| Formula | Space group | System | Functional | Remark | Result | experiment |
|---|---|---|---|---|---|---|
| zirconium oxide (ZrO2) | P42/nmc, no. 137 | under biaxial strain of -3% in the (001) plane | r2SCAN+SOC | - | theoretical lowest direct bandgap 4.925 eV | ZrO2 (tetragonal, P42/nmc): smallest direct gap 5.87 eV (film, nanostructure, 5 nm layers in Al2O3 nanolaminate, Al2O3 absorption subtracted, optical transmission and reflection) |
| ordered Mg0.5Zn0.5Se | R3m, no. 160 | - | DFT-PBE | - | direction-averaged hole mass mh (harmonic mean) 0.321 m_0; arithmetic mean of the Voigt and Reuss shear moduli 20.18 GPa; Young's modulus (Voigt–Reuss–Hill average) 53.35 GPa; elastic stiffness coefficient c11 82.06 GPa; elastic stiffness coefficient c12 35.69 GPa | - |
| beta-LiPb | Pm-3m, no. 221 | - | DFT-PBEsol | - | volume per atom 21.5 Å^3/atom | volume 21.84 Å³/atom (diffraction) |
| Al2B3Sb5 | R3m | - | PET-OMat-S (machine-learned potential) | - | volume per atom 22.7 Å^3/atom | - |
| RbAu3Se2 | P-3m1, no. 164 | - | GW (G₀W₀@PBE) | - | theoretical lowest direct bandgap 2.658 eV | - |
| ordered ZrS1.5Se0.5 | - | 2D sheet, biaxial in-plane strain ε = +0.8% | DFT-HSE06 | - | conduction band minimum below the vacuum level 5.51 eV | - |
| CsBr | Pm-3m | on the lattice of CsI | MS2 | - | theoretical lowest direct bandgap 4.524 eV | unstrained CsBr (CsCl type, Pm-3m): band gap 7.3 eV (mostly low-temperature values) |
| 9R-zinc(II) sulfide | R3m, no. 160 | - | Stillinger-Weber (force field) | - | bulk modulus B0 80 GPa | ZnS (cubic, F-43m): bulk modulus 78 GPa (polycrystal, 293 K, isotropic average from single-crystal data) |
| Mn2CoPd | P4/mmm, no. 123 | uniaxially strained by -2% along [001] | DFT-PBEsol | - | average strain perpendicular to the loading direction 0.753 % | - |
| Ca2ZrSnO6 | P4/mmm, no. 123 | - | revPBE | - | heat of formation -2.48 eV per atom | - |
| BiSb3Se6 | R3m | +1.5% shear strain between [1-100] and [0001] | PBE+D3 | - | strain-induced change in total energy 0.415 meV per atom; shear stress 0.327 GPa | - |
| CoCu | C2/m, no. 12 | - | rev-vdW-DF2 | doubtful: it includes the strain energy of another functional's geometry | heat of formation 0.14 eV per atom | - |
| PtMoTeO8 | P3m1, no. 156 | cell parameters taken from ZrMoTeO8 | DFT-r2SCAN | - | theoretical Eg 1.39 eV | - |
| ScRh6C2S2 | Pm | +3% biaxial strain in the (100) plane | DFT-PBE | - | volume per atom 14.1 Å^3/atom | - |
| ordered Sc0.8Al0.2N | R-3m, no. 166 | -3.6% (0001) biaxial strain, out-of-plane dimension fixed | PW91 | doubtful: the gap is so narrow that the bands may be crossed or inverted | theoretical lowest direct bandgap 1.046 eV | - |
| ordered W0.5Mo0.5S2 | P-3m1, no. 164 | - | r2SCAN+rVV10 | - | theoretical Eg 0.92 eV | W0.5Mo0.5S2 (alloy, P63/mmc): band gap 1.4 eV (photoluminescence at ambient conditions) |